DFT results

When the (001) surface of SrY2F8 [C2] (5.1 Å film) is calculated with r²SCAN, the computed bandgap energy is 7.53 eV. We ran HISS on the (110) surface of NbW3Mo2 [Imma] (4.0 Å film) and found that its computed bandgap energy is 0.00 eV. We ran RS-DDH on CsRb3Ba4As2Sb2 [I4mm] and found that its computed bandgap energy is 1.49 eV. When a (11-20) slab of rhombohedral SnGe₄SSe₄ [R3m] (7.9 Å film) is calculated with HSE06, the computed bandgap energy is 1.39 eV. When the (10-10) surface of Zr2CuZn6 [P-3m1] (9.3 Å film) is calculated with HSE06, the computed bandgap energy is 0.00 eV. We ran HSE06 on a (1 0 0) slab of orthorhombic Al₂BAs₃ [Imm2] (11.2 Å film) and found that its computed bandgap energy is 1.45 eV. When a (10-10) slab of hexagonal Mg₃Y₃AuCu₂ [P-62m] (12.8 Å film) is calculated with HSE12, the computed bandgap energy is 0.00 eV. When cubic ZrCoNiSn [F-43m] is calculated with LDA, the computed bandgap energy is 0.00 eV. We ran EV93 on a (1 0 0) slab of tetragonal Sr₂AlBiO₆ [I4/m] (5.6 Å film) and found that its computed bandgap energy is 1.22 eV. When SnTe (ferroelectric distorted rock salt, 1 unit cell thick, Fm-3m) is measured, the band gap is 1.5 eV (few layers, film, 0.63 nm, (001) face, 4.7 K, scanning tunneling spectroscopy). We ran rVV10 on a sheet of SnTe [Pnma] (3 layers) and found that its computed bandgap energy is 0.55 eV. When a (0 0 1) slab of orthorhombic thallium triiodide [Pnma] (4.8 Å film) is calculated with HSE06, the computed bandgap energy is 2.82 eV. We ran HSE06 on tetragonal Ni₆SiS₂ [I4mm] and found that its computed bandgap energy is 0.00 eV. We ran SOGGA on monoclinic La₂YIn₃SeS₅ [Cm] and found that its computed bandgap energy is 1.26 eV. We ran HSE06 on a (1 1 0) slab of monoclinic Pb₅STe₄ [C2/m] (8.5 Å film) and found that its computed bandgap energy is 1.40 eV. We ran HSE06 on the (100) surface of Ti2TaNi2Al5 [P4/mbm] (4.3 Å film) and found that its computed bandgap energy is 0.00 eV. We ran HSE06 on a (100) film of SrZnAsF (about 8 Å thick, with P for the outermost As) and found that its computed bandgap energy is 1.83 eV. When a (1 1 0) slab of cubic radium oxide [Fm-3m] (22.1 Å film) is calculated with N12-SX (remark: doubtful: the result may have an error that comes from the set-up or the analysis), the computed bandgap energy is 1.68 eV. We ran HSE06 on a (001) film of Co₂PtNi₂ (about 8 Å thick ({110} on the underlying tetragonal axes), with Pd for the outermost Co) and found that its computed bandgap energy is 0.00 eV. When a (1 0 0) slab of tetragonal RbAuS₂ [P4/mbm] (15.3 Å film) is calculated with HSE12s, the computed bandgap energy is 1.94 eV. In experiments on CdTe (P63mc), the band gap is 1.47 eV (film, UV-Vis absorption). When wurtzite cadmium telluride is calculated with PBE0@PBE, the computed bandgap energy is 2.09 eV. When monoclinic Ga₄Al₄As₆BiSb [Pm] is calculated with PBEsol+D3(BJ), the computed bandgap energy is 0.00 eV. When a (1 1 0) slab of tetragonal Sc₃Pd₂ [P4/mmm] (9.2 Å film) is calculated with PBEsol, the computed bandgap energy is 0.00 eV. We ran LDA on orthorhombic KLi₂As [Pmmn] and found that its computed bandgap energy is 0.82 eV. We ran r²SCAN on the (11-20) surface of LaRhGe [P63/mmc] (8.5 Å film) and found that its computed bandgap energy is 0.00 eV.